| Compound | Space group | System | Functional | Remark | Result | experiment |
|---|---|---|---|---|---|---|
| Co4Rh | I4/m, tetragonal | +1% biaxial strain in the (001) plane | SevenNet-l3i5 (machine-learned potential) | - | strain energy 0.842 meV/atom; mean biaxial stress (tension positive) 1.101 GPa | - |
| SrPdGe3 | I4mm, tetragonal | - | GGA-PBEsol | - | density of states within about 0.2 eV of the Fermi energy 0.364 states/eV per atom; orientationally averaged unscreened plasma frequency 5.175 eV; unscreened plasma energy in the basal plane 5.621 eV; ħω_p,c 4.141 eV; direction-averaged ρλ 15.39 10⁻¹⁶ Ω m²; basal-plane resistivity scaling figure of merit (ρ0λ) 13.72 10⁻¹⁶ Ω m² | - |
| Rb2CaThO4 | P2/m | +3.6% biaxial strain in the (010) plane, other dimensions held | r2SCAN+D4+SOC | - | strain energy 22.35 meV/atom; mean biaxial stress (tension positive) 4.986 GPa | - |
| CsZn4P2As | P4/mmm, tetragonal | - | HSE06 | - | calculated energy band gap 0.94 eV | - |
| BaRuCoAs2 | I-4m2, tetragonal | - | HSE06 | - | calculated energy band gap 0.00 eV | - |
| Ba3Lu4O9 | R32, rhombohedral | -2% biaxial strain in the (0001) plane | GGA-PBEsol | without LO-TO splitting | top zone-centre optical mode 703 cm-1 | - |
| TaCu | Cmcm | - | optB88-vdW | - | ΔEf 0.09 eV atom⁻¹ | - |
| PdCu5 | Cmmm, orthorhombic | - | HSE06 | - | density of states within about 0.2 eV of the Fermi energy 0.230 states/eV per atom | - |
| Mg2Sc6BO | Fm-3m, cubic | - | r²SCAN | doubtful | e-ph coupling constant 0.703; electron MFP at 300 K 1.914 nm | - |
| β-HgI2 | - | at 0.5 GPa | rVV10 | without LO-TO splitting | top zone-centre optical mode 173 cm-1 | HgI2 (red, P42/nmc) at ambient pressure: highest zone-centre phonon = 144 cm⁻¹ (single crystal, B1g mode; some weaker modes not observed, Raman) |
| Zr2Si | I4/mcm, tetragonal | -0.8% biaxial strain in the (001) plane | PET-OMat-S (machine-learned potential) | - | strain energy 1.754 meV/atom; mean biaxial stress (tension positive) -1.848 GPa | - |
| BaCuAs2 | R-3m, rhombohedral | - | GGA-PBEsol | - | ρ × λ parallel to the c axis 23.01 10⁻¹⁶ Ω m² | - |
| RbMgAs | P4/nmm | - | r²SCAN | - | electron effective mass m* 0.16 m0 | - |
| BSi2Sb | I-42d | - | r²SCAN | - | calculated energy band gap 0.00 eV | - |
| Ba2AlTaO6 | P4/mmm, tetragonal | - | GGA-PBEsol | - | θD from the mean sound velocity 549.4 K | - |
| YZrB4 | P6/mmm | - | LDA | - | V/N 10.6 A^3/atom | - |
| Lu2S | P4/nmm, tetragonal | - | LDA | - | density of states within about 0.2 eV of the Fermi energy 0.617 states/eV per atom | - |
| LaLuCu2O2Te2 | P4mm, tetragonal | - | MACE-MPA-0 (machine-learned potential) | without LO-TO splitting | top zone-centre optical mode 411 cm-1 | - |
| RbKNa4H6 | C2/m, monoclinic | - | HSE06 | - | calculated energy band gap 4.02 eV | - |
| TaAlCo4 | F-43m, cubic | - | LDA | - | calculated energy band gap 0.00 eV | - |
| MgHfZn2 | Fm-3m, cubic | - | HSE06 | without LO-TO splitting | top zone-centre optical mode 250 cm-1 | - |
| CsGaH4 | F-43m, cubic | - | r2SCAN+D4 | - | ΔEf -0.27 eV atom⁻¹ | - |
| LaRhZnGe2 | I-4m2, tetragonal | - | GGA-PBEsol | - | density of states within about 0.2 eV of the Fermi energy 0.537 states/eV per atom; arithmetic mean of the Voigt and Reuss shear moduli 47.11 GPa; E_Hill 124.1 GPa; elastic stiffness coefficient c11 173.0 GPa; elastic stiffness coefficient c12 71.17 GPa; elastic stiffness coefficient c13 89.70 GPa | - |
| CaTiF6 | Fm-3m, cubic | - | PET-MAD-S 1.6 (machine-learned potential) | - | V/N 17.5 A^3/atom | CaTiF6 (R-3m): volume = 16.99 Å³/atom (diffraction) |
| MoNb2S6 | R-3, rhombohedral | - | r2SCAN-L | - | density of states within about 0.2 eV of the Fermi energy 0.598 states/eV per atom | - |
| Au4AgIn | C2/m, monoclinic | +0.8% uniaxial strain along [001] | PET-OMAD-S (machine-learned potential) | - | strain energy 0.229 meV/atom; σ_uniaxial (tensile > 0) 0.497 GPa | - |
| Ba2InPO6 | Fm-3m, cubic | - | r²SCAN | doubtful | hole conductivity effective mass (directional harmonic mean) 1.314 m0 | - |
| HfTi2Pt4As4 | I-42m, tetragonal | - | GGA-PBEsol | - | incompressibility 137 GPa | - |
| SrPdZnAl2 | I4mm, tetragonal | - | HSE06 | - | calculated energy band gap 0.00 eV | - |
| VWSe3Te | P3m1, trigonal | - | PBEsol+DMFT | - | max. long-lived d moment (PM state) 0.682 μ_B; maximum instantaneous local moment of a d shell 1.947 μ_B; quasiparticle mass enhancement 1.659 | - |
| Pb4Cd2Se3Te3 | Cm, monoclinic | - | r²SCAN | - | lowest zone-centre optic mode frequency (negative when imaginary) -26.49 cm-1 | - |
| In2SbTe | P4/mmm | - | HSE06 | - | lowest zone-centre optic mode frequency (negative when imaginary) 27.62 cm-1 | - |